Calculated properties

In$_6$PdSr (P4/mmm, #123) / DFT (r2SCAN) / shear modulus: 21 GPa / Young's modulus: 55 GPa
Y5Ru2 (C2/c), (311) surface / DFT (r2SCAN) / work function: 2.69 eV
GaMg$_2$N$_4$P (Pmn2$_1$, #31) / the study of doping limits (r2SCAN, against HSE06's band edges) / n-type doping limit below the conduction-band bottom: 1.39 eV / p-type doping limit above the valence-band top: 1.31 eV / higher doping limit: 1.39 eV
(10$\bar{1}$2) BaLiSb surface (P6$_3$/mmc, #194) / r2SCAN+rVV10 / ionization potential: 3.47 eV
Na$_2$O$_7$Si$_2$Zn$_2$ (Ama2, #40) / DFT (r2SCAN) / formation energy: -2.42 eV/atom
CoLaN$_3$ (C2/m, #12) / r2SCANh / formation energy: -0.54 eV/atom
La$_3$Ni$_6$Zn$_5$ (Immm, #71) / r2SCAN+rVV10 / formation energy: -0.33 eV/atom
Al$_7$O$_{72}$V$_{24}$Y (P$\bar{1}$, #2) / DFT (r2SCAN) / magnetic moment: 0.00 μB/atom
Bi$_2$CaF$_4$S$_2$ (I4/mmm, #139) / DFT (r2SCAN) / volume: 16.4 Å³/atom
NbTe4 (P4/ncc) / r2SCAN+rVV10 / bulk modulus: 42 GPa
As$_4$CaCo$_4$La (P4/mmm, #123) / DFT-PBEsol / density: 7.31 g/cm³ / energy above competing phases: 3 meV/atom / states at Fermi level: 0.63 per eV per atom
AlB2-type tantalum diboride (P6/mmm, #191) / DFT-PBEsol / shear modulus: 211 GPa / Young's modulus: 520 GPa [experimental value: shear modulus 228 GPa (powder), Young's modulus 550 GPa]
Fe$_2$Se$_3$V (P2$_1$/m, #11) / DFT (r2SCAN) / formation energy: -0.60 eV/atom
(001) Cr$_2$O$_8$Pt surface (C2/m, #12), no spin / r2SCAN+D4 / surface energy: 0.15 J/m2
(100) CNTa$_4$ surface (C2/m, #12) / DFT (r2SCAN) / work function: 4.94 eV
BiSc$_2$Te (R$\bar{3}$m, #166) / DFT (r2SCAN) / shear modulus: 37 GPa / Young's modulus: 94 GPa
Ga$_4$Nb$_2$Y (I4/mmm, #139) / DFT (r2SCAN) / shear modulus: 75 GPa / Young's modulus: 187 GPa
Au$_3$CaSn$_2$ (C2/m, #12) / DFT (r2SCAN) / energy of the cheapest swap of two unlike atoms: 0.35 eV
ordered ZnTe$_{0.25}$Se$_{0.75}$ (P$\bar{4}$3m, #215) / the study of doping limits (r2SCAN+rVV10, against HSE06's band edges) / n-type doping limit below the conduction-band bottom: -0.092 eV / p-type doping limit above the valence-band top: -0.36 eV
Lu$_{16}$NbO$_{64}$V$_{15}$ (I$\bar{4}$m2, #119) / hybrid DFT (HSE06) / calculated band gap with spin-orbit coupling: 4.53 eV
(0001) B$_2$Ga$_2$O$_7$Sr surface (R$\bar{3}$c, #167) / r2SCAN+rVV10 / surface energy: 1.00 J/m2
Mg$_2$Te$_3$Zn (Cc, #9) / r2SCAN+rVV10 / density: 4.35 g/cm³ / energy above competing phases: 14 meV/atom / cohesive energy: 2.99 eV/atom
OScTi (P3m1, #156) / DFT (r2SCAN) / magnetic moment: 0.15 μB/atom
β-copper tetraiodomercurate / hybrid DFT (HSE06) / calculated band gap: 1.80 eV [experimental value: Cu2HgI4 (I-42m): band gap 1.96 eV (film, optical measurement)]